Computed values

Calculations on negative charge carriers (e⁻) in MgBaO2 in P4/nmm, no. 129 with HSE06+SOC yield a Seebeck coefficient α for a doping density of 1e+18/cm³ at 900 K of -561 μV K⁻¹, a Seebeck coefficient α for a doping density of 1e+19/cm³ at 900 K of -364 μV K⁻¹ and a Seebeck coefficient α for a doping density of 1e+20/cm³ at 900 K of -179 μV K⁻¹.

Measurements on FeSi (cubic, P213) find a highest zone-centre phonon of 466 cm⁻¹ (single crystal, 20 K, infrared reflectivity with Kramers-Kronig analysis). Calculations on FeSi in Pm-3m, no. 221 with DFT-r2SCAN (remark: without LO-TO splitting) yield a highest phonon wavenumber at q = 0 (without LO–TO splitting) of 335 cm^-1.

With r2SCAN+U, we obtain for MnAg3F8 in R-3, no. 148 a NN Mn–F separation of 1.83 Å and a NN Ag–F separation of 2.16 Å.

With r2SCAN+SOC, we obtain for BiBa6P3 in P21/m, no. 11 (remark: The undoped crystal's own electrons and holes change the coefficient by 10 μV/K or more up to 10¹⁸ per cm³ at 600 K and up to 10¹⁹ at 900 K, and the second set's often at heavier doping and lower temperature too. Those values hang on the gap, and on giving electrons and holes the same relaxation time. r2SCAN usually makes a gap too narrow. HSE06 gives these bands a gap of 0.78 eV) a Seebeck coefficient at zero doping and 300 K with 1/τ(E) ∝ DOS(E) of -293 μV K⁻¹, a Seebeck coefficient at zero doping and 600 K with 1/τ(E) ∝ DOS(E) of 100 μV K⁻¹ and a Seebeck coefficient at zero doping and 900 K with 1/τ(E) ∝ DOS(E) of 178 μV K⁻¹.

Calculations on the C 1s photoelectron line of GaV4C3 in P63/mmc, no. 194 (reference: graphite, in space group 194) with DFT-r2SCAN yield a BE relative to E_F of 282.61 eV, a core-level shift (CLS) of -1.79 eV, a ΔBE (initial-state contribution) of -0.53 eV and a screening contribution to ΔE_B of -1.26 eV.

With DFT-r2SCAN, we obtain for NbLaNaKO5 in P4/nmm, no. 129 a ΔE_f of -2.9 eV atom⁻¹.

Calculations on CuAlSiSe4 in I-4 with DFT-r2SCAN yield a stiffness coefficient c16 of -0.1 GPa.

Calculations on negative charge carriers (e⁻) in Bi2CaO6 in P-31m, no. 162 with r2SCAN+SOC yield a Seebeck coefficient α for a doping density of 1e+18/cm³ at 900 K of -519 μV K⁻¹, a Seebeck coefficient α for a doping density of 1e+19/cm³ at 900 K of -323 μV K⁻¹ and a Seebeck coefficient α for a doping density of 1e+20/cm³ at 900 K of -146 μV K⁻¹.

Calculations on hole transport in Sb2Se3 in R-3c, no. 167 with HSE06+SOC yield a Seebeck coefficient α for a doping density of 1e+18/cm³ at 900 K of 1 μV K⁻¹, a Seebeck coefficient α for a doping density of 1e+19/cm³ at 900 K of 100 μV K⁻¹ and a Seebeck coefficient α for a doping density of 1e+20/cm³ at 900 K of 109 μV K⁻¹.

Calculations on negative charge carriers (e⁻) in DyLiS2 in R-3m, no. 166 with DFT-HSE06 yield a Seebeck coefficient α for a doping density of 1e+18/cm³ at 900 K of -653 μV K⁻¹, a Seebeck coefficient α for a doping density of 1e+19/cm³ at 900 K of -455 μV K⁻¹, a Seebeck coefficient α for a doping density of 1e+20/cm³ at 900 K of -261 μV K⁻¹ and a Seebeck coefficient α for a doping density of 1e+21/cm³ at 900 K of -100 μV K⁻¹.

With DFT-r2SCAN, we obtain for GaPdSc in Pnma, no. 62 an average on-site force constant of Sc of 91 N/m, an average on-site force constant of Pd of 107 N/m and an average on-site force constant of Ga of 119 N/m.

Calculations on negative charge carriers (e⁻) in Be3ZnTe4 in P-43m, no. 215 with HSE06+SOC yield a Seebeck coefficient α for a doping density of 1e+18/cm³ at 600 K of -624 μV K⁻¹, a Seebeck coefficient α for a doping density of 1e+19/cm³ at 600 K of -427 μV K⁻¹, a Seebeck coefficient α for a doping density of 1e+20/cm³ at 600 K of -237 μV K⁻¹ and a Seebeck coefficient α for a doping density of 1e+21/cm³ at 600 K of -83 μV K⁻¹.